First-principles data

Sr2MnPtO6 in P4/mmm | LAK (remark: doubtful) | maximum site-projected spin moment: 3.109 μ_B
BiSb3Pb4O14 in R-3m | PBE | cell volume per atom: 14.9 Å3/atom
KCdSb in P4/nmm, +3% biaxial strain in the (001) plane, other dimensions held | PBE0 | theoretical band gap Eg: 0.00 eV
K4ZnP2 in R-3m | PET-OMat-S (machine-learned potential) | cell volume per atom: 34.9 Å3/atom [measured: volume 34.53 Å³/atom (diffraction)]
W3Mo2CrN6 in C2/m, -1.2% biaxial strain in the (001) plane | PBE | maximum first-shell bond length around nitrogen: 2.238 Å | (001) out-of-plane strain: 0.869 %
w-BN in P63mc, -1% uniaxial strain along [11-20] | PBEsol | strain-induced change in total energy: 1.769 meV per atom | axial stress under uniaxial loading (tensile positive): -9.398 GPa
SnGe9 in Imm2, at 6 GPa | PBE (remark: doubtful: the gap is so narrow that the bands may be crossed or inverted) | theoretical smallest direct gap: 0.228 eV [measured: Ge0.9Sn0.1 (alloy, Fd-3m): smallest direct gap 0.53 eV (film, 59 nm, 82 K, photovoltage spectroscopy)]
ordered MoSe0.5Te1.5 in P3m1 | rev-vdW-DF2 | effective mass of electrons: 0.51 m0
Sc2BiRuO6 in R3 | MACE-MPA-0 (machine-learned potential) | isotropic shear modulus μ (Hill approximation): 46.25 GPa | VRH-averaged elastic modulus E: 125.4 GPa | C11: 209.2 GPa | C12: 130.7 GPa | C13: 110.8 GPa | C33: 185.6 GPa
Zr2NiZnGe2 in Immm | PBE | theoretical band gap Eg: 0.00 eV
ordered W0.5Mo0.5Se0.25Te1.75 in Pm, +1% biaxial strain in the (001) plane | PBE+D3(BJ) | lattice parameter along the a axis: 6.338 Å | lattice parameter b: 3.481 Å | lattice parameter c: 13.26 Å | mass density: 8.739 g/cc | mean nearest-neighbour (NN) spacing: 2.693 Å | minimum distance from Mo to its nearest neighbors: 2.537 Å
Na4TeO5 in P-1, -2.4% biaxial strain in the (100) plane | PBE | effective mass of electrons: 0.44 m0
HgZn2S2Se in P3m1 | PBEsol | ΔHf: -0.53 eV/atom
cuprite (Cu2O), +6.75% shear strain between [001] and [110] | PBEsol | strain-induced change in total energy: 0.765 meV per atom
hexagonal close-packed Re | PBE (remark: doubtful) | Fermi-surface average of vF: 5.168 10⁵ m/s
B2 NiMn in Pm-3m, +2% biaxial strain in the (001) plane | r2SCAN (remark: doubtful) | strain-induced change in total energy: 4.736 meV per atom
ordered W0.75Mo0.25SSe in Pmm2, +1% biaxial strain in the (010) plane | PBE+D3(BJ) | maximum first-shell bond length around tungsten: 2.528 Å | (010) out-of-plane strain: -0.350 %
zinc-blende AlN, +2% biaxial strain in the (111) plane | PBE | theoretical smallest direct gap: 3.513 eV [measured: AlN (F-43m): smallest direct gap 5.93 eV (film, spectroscopic ellipsometry)]
Se in Pm-3m | PBE+D3(BJ) | mass density: 6.021 g/cc | mean nearest-neighbour (NN) spacing: 2.793 Å | lattice parameter along the a axis: 2.793 Å | minimum nearest-neighbour distance for Se: 2.793 Å [measured: Se (phase not stated): density 4.82 g/cm³ (one of two values)]
Cd2HgS3 in P3m1 | PET-OMat-S+D3(BJ) (machine-learned potential) | bulk modulus: 58 GPa
Ti2TaHfSi4 in Pmmm | PBE | electronic DOS in a window of about ±0.2 eV centered on the Fermi energy: 0.543 states/eV per atom
NiSi in Pmmn | PBEsol | cell volume per atom: 11.3 Å3/atom [measured: NiSi (Pnma): volume 12.15 Å³/atom (diffraction)]
GeSe, freestanding sheet, +0.75% biaxial strain in its plane | PW91 | mh* (harmonic average over directions): 0.244 m0
PbSnSe2 in Pmm2, on the lattice of PbSnS2 | r2SCAN | lowest optical-branch frequency at the BZ center (negative for an imaginary mode): -26.84 cm⁻¹